First-principles data

vacancy-ordered double perovskite cesium hexaiodotellurate | LAK | volume per atom 47 Å^3/atom
Rb2CuCl4 [Cmce] | LAK | volume per atom 29 Å^3/atom [experiment: volume 28.70 Å³/atom (diffraction)]
tetragonal Mo5Si3 [I4/mcm] | r2SCAN+rVV10 | volume per atom 14 Å^3/atom [experiment: volume 14.17 Å³/atom (diffraction)]
BaCuTeF [P4/nmm] | rVV10 | volume per atom 24 Å^3/atom